With PBEsol, we obtain for cubic ZrC (+3% uniaxial strain along [110]) an average DOS within approximately ±0.2 eV of the Fermi level of 0.154 states/eV per atom, a Fermi velocity averaged over the Fermi surface of 5.407 10⁵ m/s, a direction-averaged Drude plasma frequency of 3.235 eV, a (ρλ)_avg over directions of 30.23 10⁻¹⁶ Ω m², a strain-induced change in total energy of 13.71 meV per atom and a uniaxial stress (+ tensile, − compressive) of 11.35 GPa.

Calculations on LaAl2Sb2 in P-3m1 with rSCAN yield an average DOS within approximately ±0.2 eV of the Fermi level of 0.595 states/eV per atom.

Calculations on rock salt ZnS in Fm-3m with LDA (remark: doubtful) yield an average DOS within approximately ±0.2 eV of the Fermi level of 0.158 states/eV per atom.

Calculations on L12 Pt$_3$Zn in Pm-3m with r2SCAN yield an average DOS within approximately ±0.2 eV of the Fermi level of 0.835 states/eV per atom, a Fermi velocity averaged over the Fermi surface of 4.629 10⁵ m/s, a direction-averaged Drude plasma frequency of 6.594 eV and a (ρλ)_avg over directions of 6.733 10⁻¹⁶ Ω m².

Calculations on CaF2-type PtAl$_2$ (+0.8% biaxial strain in the (110) plane) with WC yield an average DOS within approximately ±0.2 eV of the Fermi level of 0.393 states/eV per atom and a Fermi velocity averaged over the Fermi surface of 9.863 10⁵ m/s.

With r2SCAN, we obtain for NbRuRhAl in P4mm an average DOS within approximately ±0.2 eV of the Fermi level of 0.597 states/eV per atom, a Fermi velocity averaged over the Fermi surface of 4.313 10⁵ m/s, a direction-averaged Drude plasma frequency of 4.848 eV, a ħω_p,ab of 5.043 eV, a c-axis Drude plasma frequency of 4.431 eV and a (ρλ)_avg over directions of 10.96 10⁻¹⁶ Ω m².

Calculations on HfZrC$_2$ (hafnium zirconium carbide) in P-6m2 with LDA (VWN) yield an average DOS within approximately ±0.2 eV of the Fermi level of 0.098 states/eV per atom.

Calculations on Zr$_2$Ni intermetallic in I4/mcm (+2.4% uniaxial strain along [100]) with LDA yield an average DOS within approximately ±0.2 eV of the Fermi level of 0.985 states/eV per atom, a strain-induced change in total energy of 2.627 meV per atom and a uniaxial stress (+ tensile, − compressive) of 2.036 GPa.

Calculations on SnS (tin sulfide) in P4$_2$/mmc with PBEsol yield an average DOS within approximately ±0.2 eV of the Fermi level of 0.504 states/eV per atom and a Fermi velocity averaged over the Fermi surface of 4.718 10⁵ m/s.

Calculations on Hf$_2$Au intermetallic in I4/mmm with WC yield an average DOS within approximately ±0.2 eV of the Fermi level of 0.364 states/eV per atom and a Fermi velocity averaged over the Fermi surface of 4.939 10⁵ m/s.

With r2SCAN, we obtain for rutile RuO$_2$ an average DOS within approximately ±0.2 eV of the Fermi level of 0.485 states/eV per atom, a direction-averaged Drude plasma frequency of 3.471 eV, a ħω_p,ab of 3.517 eV, a c-axis Drude plasma frequency of 3.377 eV, a (ρλ)_avg over directions of 13.57 10⁻¹⁶ Ω m² and an ab-plane ρ × λ of 13.31 10⁻¹⁶ Ω m². In experiments on it, the plasma energy is 5.22 eV (Drude term of Drude-Lorentz fit, bulk) and the plasma energy is 3.16 eV (in the basal plane, for light polarised along a, at 10 K and at room temperature, from optical reflectivity, on a single crystal).

With PBEsol, we obtain for TiNi$_2$Sn intermetallic in Fm-3m (at 6 GPa) an average DOS within approximately ±0.2 eV of the Fermi level of 0.628 states/eV per atom, a Fermi velocity averaged over the Fermi surface of 3.171 10⁵ m/s, a polycrystalline shear modulus in the Voigt-Reuss-Hill approximation of 48.46 GPa, a Hill-averaged Young's modulus of 134.6 GPa, an elastic modulus C$_{11}$ of 225.5 GPa and an elastic modulus C$_{12}$ of 189.4 GPa.

Calculations on hexagonal Ag$_2$O in P-3m1 with PBE yield an average DOS within approximately ±0.2 eV of the Fermi level of 0.627 states/eV per atom and a Fermi velocity averaged over the Fermi surface of 3.816 10⁵ m/s.

Calculations on AlB2-type YB2 in P6/mmm (+1.5% biaxial strain in the (10-10) plane, other dimensions held) with WC yield an average DOS within approximately ±0.2 eV of the Fermi level of 0.337 states/eV per atom, a Fermi velocity averaged over the Fermi surface of 5.980 10⁵ m/s, a strain-induced change in total energy of 6.958 meV per atom and an average in-plane stress (tensile positive) of 6.268 GPa.

Calculations on Ti$_2$Ag intermetallic in I4/mmm (+1.5% biaxial strain in the (001) plane) with PBEsol yield an average DOS within approximately ±0.2 eV of the Fermi level of 0.601 states/eV per atom, a Fermi velocity averaged over the Fermi surface of 3.590 10⁵ m/s, a direction-averaged Drude plasma frequency of 3.863 eV, a ħω_p,ab of 3.530 eV, a c-axis Drude plasma frequency of 4.453 eV and a (ρλ)_avg over directions of 14.66 10⁻¹⁶ Ω m².

With PBEsol, we obtain for NaCl-type YAs (-4.5% biaxial strain in the (001) plane, other dimensions held) an average DOS within approximately ±0.2 eV of the Fermi level of 0.123 states/eV per atom, a direction-averaged Drude plasma frequency of 2.969 eV, a c-axis Drude plasma frequency of 2.870 eV, a (ρλ)_avg over directions of 43.76 10⁻¹⁶ Ω m², an ab-plane ρ × λ of 42.19 10⁻¹⁶ Ω m² and a product of resistivity and electron mean free path along the c direction of 47.26 10⁻¹⁶ Ω m².